Benchmark for cubic Laves phase EuRh2

Lattice constant a: calculated: DFT (PBEsol) 7.507 Å | expt.: 7.522 Å (diffraction)
Volume: calculated: MACE-MPA-0 (machine-learned potential) 18.71 Å³/atom; DFT (PBEsol) 17.63 Å³/atom; r2SCAN meta-GGA 18.22 Å³/atom; BEEF-vdW 19.01 Å³/atom | expt.: 17.73 Å³/atom (diffraction)